DFT results

HSE06 gives orthorhombic Ti6NbV2Zn3 intermetallic in Cmmm a V/N of 15.8 Å3/atom.

HSEsol predicts that monoclinic SbTe5 in P2/m ((001)-plane biaxial strain: +1%) has a V/N of 31.5 Å3/atom.

MACE-MPA-0 (machine-learned potential) predicts that 3R-InAgO2 (ε_[11-20] = +2%, uniaxial) has a V/N of 15.7 Å3/atom. Experimentally, unstrained InAgO2 (R-3m) has a volume of 14.63 Å³/atom (diffraction).

HSE06 gives Ba3BN3 in P4/mmm a V/N of 21.0 Å3/atom.